NaBiF6 [Fm-3m], (001) surface, 8.6 Å film
functional: DFT (r2SCAN)
computed VBM–CBM gap: 3.80 eV

rh-indium oxide(0001) slab, 4.8 Å film
functional: PBE+D3
computed Eg^dir: 1.235 eV
observed: bulk In2O3 (cubic bixbyite, Ia-3): band gap = 2.7 eV (single crystal, photoemission)

MnCoAlSi(1 1 0) slab [F-43m, #216], 4.0 Å film
functional: DFT (PBEsol)
remark: doubtful
average DOS within approximately ±0.2 eV of the Fermi level: 1.979 states/eV per atom

TiTaNbC3 [I4mm]
functional: DFT (r2SCAN)
a: 3.137 angstrom
lattice parameter c: 13.28 angstrom
volumetric mass density: 9.087 g cm⁻³
mean nearest-neighbor separation: 2.178 angstrom
average distance d_avg from Nb to the 6 nearest atoms: 2.223 angstrom

MgBe2As2 [P-3m1, #164], neutral Be on the Mg site (Be_Mg), 45-atom cell, from the pure elements
functional: PET-OMat-S (machine-learned potential)
E_f: 1.74 eV

Ga2Al3Sb5 [C2, #5], Sn at the Ga position (Sn_Ga), 1 in 6
functional: PET-OMat-S (machine-learned potential)
ΔE_sub: 0.61 eV

K2NaSb [P6_3mc, #186]
functional: MS2
heat of formation: -0.38 eV per atom

AuCu3Sn4 [C2/m, #12]
functional: DFT (PBE)
B0: 77 GPa

Pb5S4Se(11-20) slab [R-3m, #166], 4.2 Å film
functional: DFT (PBEsol)
conduction band minimum below the vacuum level: 3.13 eV

Mg4InSb [R-3m], (11-20) surface, 4.8 Å film
functional: MACE-MPA-0 (machine-learned potential)
specific surface energy: 0.48 J/m2

Sn3PbSe4 [Pm-3m, #221]
functional: DFT (PBE)
E_mix (ref. PbSe and SnSe, both Fm-3m): 5.358 meV/atom

PtCu5(0 1 0) slab [Cmmm, #65], 5.4 Å film
functional: DFT (r2SCAN)
remark: doubtful: the k-mesh, or the interpolation on it, may be too coarse
average DOS within approximately ±0.2 eV of the Fermi level: 0.247 states/eV per atom

ThGa [Pnma, #62], neutral N interstitial (N_i), 32-atom cell
functional: DFT (PBEsol)
average DOS within approximately ±0.4 eV of the Fermi level: 0.821 states/eV per atom

ZnSnAsSb [R3m], (11-20) surface, 10.6 Å film
functional: DFT (PBEsol)
conduction band minimum below the vacuum level: 4.49 eV

Ta5NbB4 [P4/m, #83]
functional: DFT (PBE)
volumetric mass density: 13.60 g cm⁻³
mean nearest-neighbor separation: 2.243 angstrom
a: 6.210 angstrom
lattice parameter c: 3.297 angstrom
average distance d_avg from Nb to the 6 nearest atoms: 2.626 angstrom
average distance d_avg from Ta to the 6 nearest atoms: 2.503 angstrom

Sn3ZnO4 [Pmm2, #25]
functional: HSE06@PBE
computed Eg^dir: 2.334 eV

Mo2SSe3 [P3m1], neutral S vacancy, 24-atom cell
functional: PBE+D3(BJ)
mean outward relaxation of the nearest neighbours around the defect: -0.022 angstrom
largest host-atom relaxation distance: 0.042 angstrom

TiAl2, (001) slab, about 12 Å thick, with Ga for the outermost Al
functional: DFT-LDA
mean nearest-neighbor separation: 2.688 angstrom
distance between the outermost atomic planes: 10.12 angstrom
shortest interatomic distance between a substituted site and the remainder of the film: 2.765 angstrom

RuIrO4 [Cmmm], N substituting for O (next to 2 Ir and 1 Ru), under -1.5% of biaxial strain in the (100) plane ({110} on the underlying tetragonal axes), 1 in 16
functional: DFT (PBEsol)
ΔE_sub: 1.92 eV

NiAuCu2In2 [P3m1], (11-20) surface, 8.8 Å film
functional: DFT-LDA
work function Φ: 4.56 eV

Pt2SSe3 [P3m1, #156], Sb at the Se position (Sb_Se) (site 3 of 3), 16.7% Sb
functional: DFT-LDA
average DOS within approximately ±0.4 eV of the Fermi level: 0.273 states/eV per atom

zinc oxide [F-43m, #216]
functional: DFT (PBE)
Voigt–Reuss–Hill shear modulus: 40.70 GPa
Young's modulus (Voigt–Reuss–Hill average): 110.5 GPa
second-order elastic constant C11: 156.3 GPa
second-order elastic constant C12: 116.1 GPa
second-order elastic constant C44: 65.01 GPa
observed: ZnO (P63mc): shear modulus = 44.2 GPa, Young's modulus = 123.5 GPa (polycrystal, 298 K)

Ge2Se3S [C2, #5]
functional: r2SCAN+D3(BJ)
remark: doubtful: it includes the strain energy of another functional's geometry
E_mix (ref. GeSe2 and GeS2, both I-42d): 3.383 meV/atom

SrFI [P4/nmm, #129]
functional: PBE+D3
harmonic mean of the directional hole effective masses: 0.874 m0

Ga2AsSb [R3m, #160], Se at the Sb position (Se_Sb) (site 2 of 2), 1 in 8
functional: DFT (PBEsol)
average DOS within approximately ±0.4 eV of the Fermi level: 0.103 states/eV per atom

SnGeSe3S [P1]
functional: DFT (PBEsol)
volumetric mass density: 4.585 g cm⁻³
mean nearest-neighbor separation: 2.337 angstrom
a: 5.751 angstrom
lattice constant b: 5.839 angstrom
lattice parameter c: 6.393 angstrom
average distance d_avg from S to the 2 nearest atoms: 2.336 angstrom

Cd2Zn2TeSe3 [R3m, #160]
functional: MACE-MPA-0+D3(BJ) (machine-learned potential)
remark: doubtful: the cell and its end members may not have kept one structure
E_mix (ref. CdZnTe2 and CdZnSe2, both R3m): 34.23 meV/atom

Zn2SSe(11-20) slab [R3m, #160], 5.8 Å film
functional: DFT-LDA
remark: doubtful: it includes the strain energy of another functional's geometry
specific surface energy: 0.70 J/m2

tetragonal tungsten trioxide(1 0 0) slab [P4/ncc, #130], 5.3 Å film
functional: DFT (PBE)
specific surface energy: 0.76 J/m2

Ti4HgPbC2 [P-6m2, #187], Ge at the Pb position (Ge_Pb), 1 in 4
functional: DFT (PBEsol)
average DOS within approximately ±0.4 eV of the Fermi level: 0.493 states/eV per atom

SnSSe [P3m1], sheet, 4 layers
functional: DFT-LDA
computed Eg^dir: 0.886 eV

WReS4 [C2/m, #12], free-standing 2D crystal, 1 layer
functional: PET-MAD-S 1.6 (machine-learned potential)
remark: doubtful: it includes the strain energy of another functional's geometry
heat of formation: -0.65 eV per atom